First-principles data

r²SCAN+rVV10 run on CuAsSe (Pnma) finished: formation energy per atom = -0.2 eV atom⁻¹
HSE run on lithium magnesium aluminum sulfide Li2MgAl2S5 (P21, no. 4) finished: calculated band gap = 5.0 eV
r²SCAN run on HfFe2Co3 (P-3m1) finished: theoretical density = 9.99 g/cm^3, E_hull (compound itself excluded from the hull) = 88 meV per atom, cohesion energy = 5.17 eV atom⁻¹, DOS at EF = 0.33 per eV per atom
r²SCAN run on As1 Cl1 O4 Sr2 (Cmce, no. 64) finished: formation energy per atom = -2.6 eV atom⁻¹
r²SCAN run on NiFeTi3Mo17S39 (P1) finished: G = 32 GPa, elastic modulus (E) = 80 GPa
r²SCAN run on intermetallic La7Rh6 (P63/m, no. 176), (21-30) facet finished: WF = 2.6 eV
r²SCAN+rVV10 run on cesium cadmium sulfide Cs2Cd6S7 (P42nm, no. 102) finished: calculated band gap = 1.8 eV
r²SCAN run on intermetallic ScCo7Ga16 (P1, no. 1) finished: V/N = 15 Å^3/atom
HSE run on lithium magnesium telluride Li6MgTe4 (Cmcm, no. 63) finished: calculated minimum direct band gap = 3.24 eV
r²SCANh run on lanthanum copper gallium oxide La7Cu8GaO16 (P-1, no. 2) finished: formation energy per atom = -2.4 eV atom⁻¹
r²SCAN run on intermetallic Zr2CrAl3 (R-3m, no. 166), (02-21) facet finished: surface energy per unit area = 1.8 J/m2
the study of a defect (r²SCAN+rVV10, against HSE06's band edges, with one trapped carrier's self-interaction removed) run on cadmium zinc beryllium sulfide CdZn2Be2S5 (P1, no. 1), substitutional phosphorus on the sulfur site finished: defect formation energy E_f (EF at midgap, most favorable chemical potentials) = 0.75 eV
HSE run on ordered GaSb0.125As0.875 (F-43m, no. 216) finished: V/N = 24 Å^3/atom
r²SCAN+rVV10 run on KNi2AlGe (P4/nmm) finished: V/N = 20 Å^3/atom
r²SCAN run on Pd4Bi (R-3m), (20-25) surface finished: surface energy per unit area = 1.1 J/m2
r²SCAN+rVV10 run on InAl2As3 (Pmn21) finished: compression modulus = 71 GPa
r²SCAN run on WN2 (Pa-3) finished: V/N = 10 Å^3/atom [experiment: WN2 (R-3m): volume = 13.18 Å³/atom (diffraction)]
r²SCAN run on lithium yttrium nitride Li3YN2 (Ia-3, no. 206) finished: formation energy per atom = -0.9 eV atom⁻¹
HSE run on manganese gallium oxide MnGaO3 (P-1, no. 2) finished: calculated minimum direct band gap = 3.50 eV
r²SCAN+rVV10 run on Ca3 Ge1 S2 Se2 (P31, no. 144) finished: V/N = 24 Å^3/atom
r²SCAN run on silver nickelate (AgNiO2) (P21/m, no. 11) finished: theoretical density = 6.98 g/cm^3, E_hull (compound itself excluded from the hull) = 90 meV per atom, cohesion energy = 4.02 eV atom⁻¹, DOS at EF = 0.07 per eV per atom
r²SCAN run on ordered ZrSe1.5S1.5 (P21/m, no. 11) finished: formation energy per atom = -1.3 eV atom⁻¹
r²SCAN run on Mn2CoSb (P4/nmm) finished: largest atomic magnetic moment = 3.76 μ_B, magnetization = 0.38 T, absolute value of the spin polarization at EF = 51 %, magnetic energy difference ΔE = E_other − EFM (lowest-energy other order) = -69 meV per magnetic atom [experiment: Mn2CoSb (F-43m): saturation moment per atom = 0.98 μB (polycrystal, 5 K, SQUID)]
r²SCAN+rVV10 run on calcium yttrium hafnium selenide CaY2HfSe6 (Pmn21, no. 31) finished: formation energy per atom = -1.9 eV atom⁻¹